DFT-HSE06 run on ordered Hg0.5Zn0.5S (Pna21), (001) biaxial strain, ε = +1% finished: lowest zone-center optical phonon frequency (negative if imaginary) = 33.17 1/cm
DFT-r2SCAN run on Pb2Ru (I4/mcm), 1.5 GPa finished: volume per atom = 21 Å^3/atom
PET-MAD-S 1.6 (machine-learned potential) run on ZrCdAg2S4 (I-42m) (remark: without LO-TO splitting) finished: ω_max(Γ) = 363 1/cm
MS-B86bl run on SnCdPb3S5 (R3m), +0.5% strain applied along the [0001] axis finished: calculated Eg = 0.5 eV
DFT-PBEsol run on Al4PdRu3 (Pmmm) finished: bulk modulus B = 208 GPa
DFT-PBEsol run on Zn3PbSSe3 (Pmm2), in the PbCd3SSe3 lattice (remark: without LO-TO splitting) finished: ω_max(Γ) = 213 1/cm
GFN1-xTB (tight binding) run on Al3PAs2 (P3m1), (0001) biaxial strain, ε = +2.4% finished: energy difference ΔE with respect to the unstrained lattice = 10.18 meV atom⁻¹, mean in-plane normal stress in the tension-positive convention = 3.016 GPa
DFT-PBEsol run on Fe2CaBa3S9 (P3m1) (remark: not the ground state) finished: formation energy = -1.1 eV/atom
HISS run on B2 PdMn, (110) biaxial strain, ε = -2% (remark: not the ground state) finished: volume per atom = 15 Å^3/atom [observed: unstrained PdMn (Pm-3m): volume 15.63 Å³/atom (diffraction)]
SevenNet-0 (machine-learned potential) run on Ga2Te3 (Cm) finished: volume per atom = 33 Å^3/atom
DFT-r2SCAN run on Fe6BGe2 (P-62m) finished: density of states N(E) averaged over approximately EF ± 0.4 eV = 0.450 states/eV per atom, spin polarization near the Fermi level = -63.09 %, highest spin moment of any atom = 2.557 Bohr magnetons
PET-OMAD-S (machine-learned potential) run on MnP-type VS, shear strain of +1.5% between the [001] and [100] directions finished: energy difference ΔE with respect to the unstrained lattice = 1.390 meV atom⁻¹, shear stress τ = 2.290 GPa
SCAN0 run on Sr4Ba3O7 (Immm) finished: calculated Eg = 4.8 eV
DFT-HSE06 run on Ga2InN3 (Imm2), 5 GPa finished: calculated min. direct gap = 2.046 eV
DFT-HSE06 run on ZrGd3O (P-4m2), -3% strain applied along the [001] axis finished: magnetic moment per atom = 0.0 μB per atom
OFR2 run on CuRhTi4 (Cmmm) (remark: doubtful: it includes the strain energy of another functional's geometry) finished: formation energy = -0.4 eV/atom
DFT-PBEsol run on BiCd6Ca3Sb2 (C2/m) (remark: doubtful) finished: density of states N(E) averaged over approximately EF ± 0.4 eV = 0.350 states/eV per atom
PET-OMAD-S (machine-learned potential) run on zircon-type VScO4 (I41/amd) finished: elastic stiffness constant C44 = 23.81 GPa, ν_VRH = 0.369, longitudinal wave velocity of the polycrystalline aggregate = 7.433 km/s, transverse acoustic velocity vT in polycrystalline form = 3.383 km/s, Debye temperature (elastic) = 501.4 K
r²SCAN+SOC run on CdSi (Cmcm) finished: density of states N(E) averaged over approximately EF ± 0.4 eV = 0.308 states/eV per atom
DFT-HSE06 run on AlTaO4 (F-43m) finished: formation energy = -3.0 eV/atom
PBEsol+U run on ordered Hf0.25Zr0.75O2 (C222) (remark: doubtful) finished: directional harmonic mean hole mass ⟨1/mh*⟩⁻¹ = 1.163 mₑ
HSE06+BSE run on calcite CaCO3 (R-3c), 4 GPa finished: Eb (lowest direct exciton) = 3.039 eV, photon energy of the first optically allowed exciton resonance = 5.947 eV, RI at 589 nm (incl. excitons) = 1.731 [observed: CaCO3 (calcite, R-3c) at ambient pressure: refractive index 1.6 (at 589 nm, single value)]
DFT-PBEsol run on AlIn3N3As (Cm) finished: formation energy = -0.1 eV/atom
DFT-HSE06 run on WZ InP, shear strain of +1.5% between the [11-20] and [0001] directions finished: mean nearest-neighbour distance = 2.550 angstrom, minimum first-shell distance around In = 2.550 angstrom, longest In bond length in the first coordination shell = 2.562 angstrom